Computed values

Compound; Symmetry; experiment; Method; Result
CeCN2Br; P2_1/m, #11; -; r2SCAN shifted to the HSE06 gap; "refractive index at 589 nm (nearly perpendicular to the ac plane) 1.89; refractive index at 589 nm (at 20° from c) 1.91; refractive index at 589 nm (at 10° from a) 2.25"
yttrium dioxymonocyanamide (Y2O2(CN2)); P-3m1, #164; -; r2SCAN shifted to the HSE06 gap; "refractive index at 589 nm (across c) 1.86; refractive index at 589 nm (along c) 2.20"
Pb5S2Br6; C2/m, #12; -; r2SCAN shifted to the HSE06 gap with spin–orbit coupling; "refractive index at 589 nm (at 22° from c) 2.71; refractive index at 589 nm (at 13° from a) 2.79; refractive index at 589 nm (along b) 2.83"
ZrVO4; P21/c; -; r2SCAN+U shifted to the HSE06 gap; "refractive index at 589 nm (at 33° from a) 2.39; refractive index at 589 nm (along b) 2.51; refractive index at 589 nm (at 11° from c) 2.52"
SrV2O9P2; Pnma, #62; -; r2SCAN+U shifted to the HSE06 gap; "refractive index at 589 nm (along a) 1.83; refractive index at 589 nm (along b) 1.81; refractive index at 589 nm (along c) 1.80"
PaZnCl6; C2/m, #12; -; r2SCAN+rVV10 shifted to the HSE06 gap; "refractive index at 589 nm (along b) 1.80; refractive index at 589 nm (at 39° from c) 1.86; refractive index at 589 nm (at 22° from a) 1.87"
NaCuHfSe3; Pnma; -; r2SCAN shifted to the HSE06 gap; "refractive index at 589 nm (along a) 2.80; refractive index at 589 nm (along b) 3.42; refractive index at 589 nm (along c) 3.24"
MnFe2P3O12; C2/c, #15; -; r2SCAN+U shifted to the HSE06 gap; "refractive index at 589 nm (at 20° from c) 1.85; refractive index at 589 nm (along b) 2.14; refractive index at 589 nm (at 15° from a) 2.20"
Mo2WS6; P-6m2, #187; -; r2SCAN+rVV10 shifted to the HSE06 gap; "refractive index at 589 nm (across c) 4.68; refractive index at 589 nm (along c) 3.00"
PtCrGeO6; P42nm; -; r2SCAN shifted to the HSE06 gap; "refractive index at 589 nm (across c) 1.12; refractive index at 589 nm (along c) 2.26"
OsAlBaO6; P312, #149; -; r2SCAN shifted to the HSE06 gap; "refractive index at 589 nm (across c) 2.55; refractive index at 589 nm (along c) 2.41"
SiAsH; Pm, #6; -; r2SCAN+rVV10 shifted to the HSE06 gap; "refractive index at 589 nm (nearly perpendicular to the bc plane) 2.62; refractive index at 589 nm (along b) 3.05; refractive index at 589 nm (at 3° from c) 3.07"
SnMn2AcO6; P1, #1; -; r2SCAN+U shifted to the HSE06 gap; "refractive index at 589 nm (at 52° from b) 2.07; refractive index at 589 nm (at 12° from c) 2.35; refractive index at 589 nm (at 13° from a) 2.42"
AgRhS2O8; C2/m, #12; -; r2SCAN shifted to the HSE06 gap; "refractive index at 589 nm (at 42° from a) 1.93; refractive index at 589 nm (along b) 1.96; refractive index at 589 nm (at 39° from c) 2.07"
NpK2CsO5; Immm, #71; -; r2SCAN shifted to the HSE06 gap; "refractive index at 589 nm (along a) 1.91; refractive index at 589 nm (along b) 1.91; refractive index at 589 nm (along c) 1.92"
SnGeO3; C2/c, #15; -; r2SCAN shifted to the HSE06 gap; "refractive index at 589 nm (along b) 2.10; refractive index at 589 nm (at 18° from a) 2.15; refractive index at 589 nm (at 32° from c) 2.21"
SrZnVP2O8; P-1, #2; -; r2SCAN+U shifted to the HSE06 gap; "refractive index at 589 nm (at 29° from b) 1.72; refractive index at 589 nm (at 26° from c) 1.73; refractive index at 589 nm (at 39° from a) 1.75"
HgAgF3; R3c, #161; -; r2SCAN shifted to the HSE06 gap; "refractive index at 589 nm (across c) 2.08; refractive index at 589 nm (along c) 2.00"
ZnSb; P21/c; ZnSb (Pbca): refractive index 4.51 (single crystal, along a, polarised mid-infrared interference fringes); r2SCAN+rVV10 shifted to the HSE06 gap; "refractive index at 589 nm (at 47° from c) 4.23; refractive index at 589 nm (at 14° from a) 4.37; refractive index at 589 nm (along b) 5.91"
CdNdPO; R-3m, #166; -; r2SCAN shifted to the HSE06 gap; "refractive index at 589 nm (across c) 3.04; refractive index at 589 nm (along c) 3.15"
C11H9ClO4; P2_1, #4; -; r2SCAN+rVV10 shifted to the HSE06 gap; "refractive index at 589 nm (at 19° from a) 1.66; refractive index at 589 nm (along b) 1.86; refractive index at 589 nm (at 24° from c) 2.60"
HfNAt; Pmmn, #59; -; r2SCAN shifted to the HSE06 gap with spin–orbit coupling; "refractive index at 589 nm (along a) 3.08; refractive index at 589 nm (along b) 2.51; refractive index at 589 nm (along c) 2.61"
CaReO4Cl·2H2O; Cmcm, #63; -; r2SCAN shifted to the HSE06 gap; "refractive index at 589 nm (along a) 1.81; refractive index at 589 nm (along b) 1.81; refractive index at 589 nm (along c) 1.80"
NbBa2N3; Cmce, #64; -; r2SCAN shifted to the HSE06 gap; "refractive index at 589 nm (along a) 2.51; refractive index at 589 nm (along b) 2.62; refractive index at 589 nm (along c) 2.65"